Computed values

Within WC, monoclinic hafnium oxide is found to have a calculated band gap of 3.98 eV. In experiments on HfO2 (P21/c), the band gap is 5.7 eV (monoclinic). Within LDA, Ta3CrMo2 (P4/mmm, #123) is found to have a volume of 15.4 Å³ per atom. Within HSE06, Cu6SnWSe4S4 (Imm2, #44) is found to have a volume of 21.6 Å³ per atom. Within optB88-vdW, BaRh2Sn (R-3m, #166) is found to have a calculated band gap of 0.00 eV. CaScSeS (R3m) was studied in PBEsol, where its formation energy equals -1.96 eV per atom. Ga3Al2PAs4 (R3m, #160) (-2.4% strain along the [11-20] axis, no transverse cell relaxation) was studied in PBEsol, where its calculated band gap equals 1.07 eV. RbLiSe (P4/nmm, #129) was studied in PBEsol, where its volume equals 25.7 Å³ per atom. Within PBEsol, Ca2Pt3Au3Al4 (Cmmm, #65) is found to have an elastic Debye temperature of 299.2 K. Within r2SCAN, B19 MoRh (Pmma, #51) (sheared by +1.5% between the [100] and [001] axes) is found to have a calculated band gap of 0.00 eV. Experimentally, unstrained MoRh (phase not stated) has a band gap of 0 eV (a metal, no gap). Within r2SCAN, NaInSe2 (C2, #5) is found to have a volume of 26.5 Å³ per atom. In experiments on NaInSe2 (R-3m), the volume is 23.79 Å³/atom (diffraction). Sc2InAlN4 (Pm, #6) ((010) in-plane biaxial strain of +0.5%) was studied in HSE06, where its calculated smallest direct gap equals 3.102 eV. AsSeBr (P63mc, #186) was studied in DD-PBE0, where its calculated band gap equals 1.36 eV. MgPd2As (Fm-3m, #225) was studied in PET-OMAD-S (machine-learned potential), where its volume equals 15.4 Å³ per atom. Within MACE-MPA-0+D3(BJ) (machine-learned potential), MgCdZn3Te5 (R3m) is found to have a volume of 30.8 Å³ per atom. FeRhCo4 (Amm2, #38) was studied in MACE-MPA-0 (machine-learned potential), where its bulk modulus equals 177 GPa. tantalum monoxide (R-3m, #166) (at a pressure of 16 GPa) was studied in vdW-DF3-opt1, where its density of states within about 0.2 eV of the Fermi level equals 0.399 states/eV per atom and its mean Fermi velocity equals 8.285 10⁵ m/s. Within r2SCAN, B4PAsSb2 (Amm2) is found to have a lowest optical phonon at the zone centre (negative if imaginary) of 100.9 cm⁻¹, a mean lattice thermal conductivity at 300 K of 159.9 W/(m K) and a mean lattice thermal conductivity at 300 K with a single isotope of each element of 192.1 W/(m K). La2PdCuGe2 (P-6m2, #187) (+1.6% uniaxial strain parallel to [1-100]) was studied in PBEsol (remark: without LO-TO splitting), where its highest zone-center phonon frequency equals 228 cm⁻¹. Within PBEsol, hexagonal gallium nitride (sheared by +1.5% between the [0001] and [1-100] axes) is found to have a lowest optical phonon at the zone centre (negative if imaginary) of 137.8 cm⁻¹, a mean lattice thermal conductivity at 300 K of 216.2 W/(m K), a lattice thermal conductivity across the c axis at 300 K of 218.4 W/(m K), a lattice thermal conductivity along the c axis at 300 K of 211.9 W/(m K) and a mean lattice thermal conductivity at 300 K with a single isotope of each element of 294.1 W/(m K). Measurements on GaN (P63mc) find a thermal conductivity of 2 W/(cm K) (single crystal, 1e+18 carriers per cm³, in the basal plane, 298 K, n-type, laser flash). Measurements on unstrained GaN (P63mc) find a thermal conductivity of 200 W/(m K) (along c). Measurements on unstrained GaN (hexagonal, P63mc) find a thermal conductivity of 210 W/(m K). WMoN (P2/m, #10) was studied in PBEsol, where its density of states within about 0.2 eV of the Fermi level equals 0.546 states/eV per atom, its Drude plasma energy (mean over directions) equals 4.577 eV and its resistivity times mean free path, ρλ (mean over directions) equals 10.32 10⁻¹⁶ Ω m². MgBePb2As4 (I-4) was studied in SevenNet-l3i5 (machine-learned potential) (remark: without LO-TO splitting), where its highest zone-center phonon frequency equals 496 cm⁻¹. TaNb3C3 (R3m, #160) was studied in MACE-MPA-0 (machine-learned potential), where its bulk modulus equals 281 GPa. LiAuH2 (R-3m) was studied in optB88-vdW, where its hole mass (harmonic mean over directions) equals 0.143 m_e, its shear modulus (Hill average) equals 23.10 GPa, its Young's modulus (Hill average) equals 58.27 GPa, its elastic constant C11 equals 67.86 GPa and its elastic constant C12 equals 25.59 GPa. Within MACE-MPA-0 (machine-learned potential), CaFePtSi2 (I-4m2, #119) is found to have a formation energy of -0.74 eV per atom. In3Ga3SSe5 (Cm, #8) ((001) in-plane biaxial strain of +1.5%) was studied in r2SCAN+D3(BJ), where its lattice constant a equals 17.04 Å, its lattice constant b equals 3.904 Å, its lattice constant c equals 12.05 Å, its density equals 4.969 g/cm³, its mean distance to the nearest neighbour equals 2.493 Å and its shortest distance from S to its first shell of neighbours equals 2.356 Å. Within optPBE-vdW, HfZrSnTe6 (P3m1) is found to have a density of states within about 0.2 eV of the Fermi level of 0.307 states/eV per atom. Within r2SCAN, CoNiCuSn2 (P3m1) (-2% biaxial strain in the (11-20) plane) (remark: without LO-TO splitting) is found to have a highest zone-center phonon frequency of 278 cm⁻¹. GeSi9 (R3m, #160) was studied in TPSS, where its hole mass (harmonic mean over directions) equals 0.217 m_e. Within r2SCAN, Na2ScO6Cl (R-3, #148) is found to have a volume of 10.0 Å³ per atom. 1T-germanium diiodide ((0001) in-plane biaxial strain of +0.75%) was studied in HSE06, where its calculated smallest direct gap equals 2.615 eV. In the lab, unstrained GeI2 (P-3m1) shows a band gap of 2.59 eV (optical measurement). ScGaO3 (R32, #155) was studied in r2SCAN, where its lowest optical phonon at the zone centre (negative if imaginary) equals 174.7 cm⁻¹, its mean lattice thermal conductivity at 300 K equals 7.853 W/(m K), its lattice thermal conductivity across the c axis at 300 K equals 7.996 W/(m K), its lattice thermal conductivity along the c axis at 300 K equals 7.565 W/(m K) and its mean lattice thermal conductivity at 300 K with a single isotope of each element equals 7.875 W/(m K). Mn3W3Si2 (R32, #155) was studied in HSE06 (remark: doubtful: a missing or small moment may come from starting with too little spin, or none), where its formation energy equals 0.58 eV per atom.